{"compound": "CoSSc", "space_group": "Pnma", "method": "DFT-r2SCAN", "calculated bandgap energy [eV]": 0.00}
{"compound": "S5Th4V", "space_group": "R-3m", "method": "DFT-r2SCAN", "total magnetic moment per atom [μ_B/atom]": 0.21}
{"compound": "B2Mn2W", "space_group": "P42/mnm", "method": "DFT-r2SCAN", "formation energy [eV/atom]": -0.36}
{"compound": "NiPS3", "space_group": "C2/m", "expt.": "ordered moment = 1.05 μB (for Ni, by neutron diffraction)", "method": "DFT-r2SCAN", "maximum local magnetic moment [Bohr magnetons]": 1.40, "saturation magnetisation μ_0M_s [T]": 0.00, "FM stabilisation energy against the most favourable competing order [meV per magnetic atom]": -54}
{"compound": "Al2S4V", "space_group": "P3m1", "method": "DFT-r2SCAN", "formation energy [eV/atom]": -1.24}
{"compound": "SbSe3SnTl", "space_group": "C2/m", "method": "r²SCAN+rVV10", "calculated bandgap energy [eV]": 0.50}
{"compound": "ClInO", "space_group": "Pmmn", "method": "vdW-DF3-opt2", "exfoliation energy per unit area [meV/Å²]": 12.9}
{"compound": "F15Tc2V3", "space_group": "P1", "method": "r²SCAN+U", "formation energy [eV/atom]": -2.79}
{"compound": "Ag2P2O7", "space_group": "C2/m", "method": "DFT-r2SCAN", "total magnetic moment per atom [μ_B/atom]": 0.00}
{"compound": "LiNaTe", "space_group": "P63/mmc", "expt.": "LiNaTe (Pnma): volume = 25.07 Å³/atom (diffraction)", "method": "DFT-r2SCAN", "volume per atom [Å3/atom]": 24.9}
{"compound": "OsSeTe", "space_group": "Pmn21", "method": "DFT-r2SCAN", "shear elastic modulus [GPa]": 90, "E [GPa]": 222}
{"compound": "F12Hg3Mg5", "space_group": "P-31m", "method": "DFT-r2SCAN", "calculated min. direct gap [eV]": 3.08}
{"compound": "Ag3F4K", "space_group": "Pm-3m", "method": "DFT-r2SCAN", "total magnetic moment per atom [μ_B/atom]": 0.00}
{"compound": "La3W2N7", "space_group": "Fmm2", "method": "DFT-r2SCAN", "total magnetic moment per atom [μ_B/atom]": 0.00}
{"compound": "In3AlTe6", "space_group": "Cm", "method": "DFT-r2SCAN", "formation energy [eV/atom]": -0.46}
{"compound": "CaMg4O5", "space_group": "C2/m", "method": "DFT-HSE06", "calculated bandgap energy [eV]": 6.09}
{"compound": "Cl6CrMo", "space_group": "Fdd2", "method": "r²SCAN+U+rVV10", "D_calc [g/cm³]": 3.18, "formation energy with respect to competing phases [meV atom⁻¹]": 3}
{"compound": "LiO3Pa", "space_group": "P63/mmc", "method": "DFT-r2SCAN", "total magnetic moment per atom [μ_B/atom]": 0.00}
{"compound": "β-B4HgO7", "method": "DFT-HSE06", "formation energy [eV/atom]": -2.10}
{"compound": "Ni5Zr3Te6", "space_group": "P31m", "method": "r²SCAN+rVV10", "formation energy [eV/atom]": -0.62}
{"compound": "Bi2Na3O12P3", "space_group": "P63/m", "method": "HSEsol", "total magnetic moment per atom [μ_B/atom]": 0.00}
{"compound": "PtTm", "space_group": "Pm-3m", "expt.": "PtTm (Pnma): formation enthalpy = -1.254 eV/atom (powder, direct synthesis calorimetry)", "method": "DFT-PBE", "formation energy [eV/atom]": -1.26}
{"compound": "Ba2BiI4Rb3", "space_group": "P63/mmc", "method": "DFT-r2SCAN", "calculated min. direct gap [eV]": 1.28}
{"compound": "BiBr6Cs2K", "space_group": "P-1", "method": "r²SCAN+rVV10", "volume per atom [Å3/atom]": 39.7}
{"compound": "Fe4N4Y", "space_group": "I4/m", "method": "DFT-r2SCAN", "volume per atom [Å3/atom]": 10.8}
{"compound": "F4Fe2O", "space_group": "I-42m", "method": "r²SCAN+U", "volume per atom [Å3/atom]": 17.8}
{"compound": "Ge2PoO6", "space_group": "C2/c", "system": "no spin", "method": "r²SCAN+rVV10", "calculated bandgap energy [eV]": 3.59}
{"compound": "Br3TlV", "space_group": "P63/mmc", "method": "r²SCAN+U", "maximum local magnetic moment [Bohr magnetons]": 2.54, "saturation magnetisation μ_0M_s [T]": 0.00, "FM stabilisation energy against the most favourable competing order [meV per magnetic atom]": -85}
{"compound": "CrO4Sb", "space_group": "Cmmm", "system": "start: r²SCAN", "method": "DFT (r²SCAN)", "starting DFT (r2SCAN) gap for G0W0 [eV]": 1.26}
{"compound": "Al2CaSe4", "space_group": "Cccm", "method": "r²SCAN+rVV10", "volume per atom [Å3/atom]": 24.9}
{"compound": "Cs2F6GaNa", "space_group": "Fm-3m", "method": "DFT-HSE06", "calculated bandgap energy [eV]": 8.36}
{"compound": "AlNaSe2", "space_group": "I-42d", "method": "DFT-r2SCAN", "formation energy [eV/atom]": -1.23}